Within SOGGA, a neutral In-on-As antisite (site 1 of 2) in In4NAs3 (space group Amm2) (32-atom cell, from the pure elements) (remark: doubtful: it includes the strain energy of another functional's geometry) is found to have a ΔEf of 1.26 eV.
Ta2O5 (space group Cmmm) was studied in hybrid DFT (HSE06), where its calculated largest spacing between adjacent energy levels near the Fermi level equals 3.572 eV and its calculated HOMO-LUMO gap equals 3.572 eV. In the lab, Ta2O5 (Amm2) shows a band gap of 4.0 eV (powder, diffuse reflectance).
Within DFT-PBEsol, a (101)-oriented film of Ta3WRu2 (about 9 Å thick ({310} on the underlying cubic axes)) is found to have a density of states within about 0.2 eV of the Fermi energy of 0.860 states/eV per atom.
Within DFT (r2SCAN), a (10-10)-oriented film of Ca2MgIn6 (about 11 Å thick (on the ordered crystal's own axes), with Al for the outermost In) is found to have a density of states within about 0.2 eV of the Fermi energy of 0.360 states/eV per atom.
Hg2Zn4S5Se (space group P3m1) was studied in TASK, where its calculated largest spacing between adjacent energy levels near the Fermi level equals 1.881 eV and its calculated HOMO-LUMO gap equals 1.881 eV.
LuSeO3F (space group P21/m) was studied in hybrid DFT (HSE06), where its average volume per atom equals 16.2 Å³ per atom.
Within DFT (r2SCAN), Nb substituting for Cd in stannite Cu2CdSnS4 (space group I-42m) (1 in 4) is found to have an optical reflectivity at a wavelength of 589 nm of 26.68 %, an index of refraction at 589 nm of 2.754, an imaginary refractive index (589 nm) of 0.966, an index of refraction at 193 nm of 2.066 and an imaginary refractive index (193 nm) of 1.768.
Within DFT (r2SCAN), CsVS2 (space group C2/c) is found to have a ΔHf of -1.36 eV per atom.
Within DFT-PBEsol, the Ag2In (101) surface (space group I41/amd) (8.2 Å film) is found to have a surface energy γ of 0.96 J/m2.
A freestanding sheet of WSTe (space group P63mc) (1 layer) was studied in DFT-PBEsol (remark: doubtful), where its EA equals 3.12 eV.
The (11-20) surface of Y4SnC2Bi (space group P-6m2) (7.2 Å film) was studied in r2SCAN+D3(BJ)-ATM, where its work function φ equals 2.50 eV.
Lu substituting for La in LaTi2Rh2 (space group I4/mmm) (1 in 5) was studied in DFT-PBEsol, where its density of states within about 0.4 eV of the Fermi energy equals 0.893 states/eV per atom.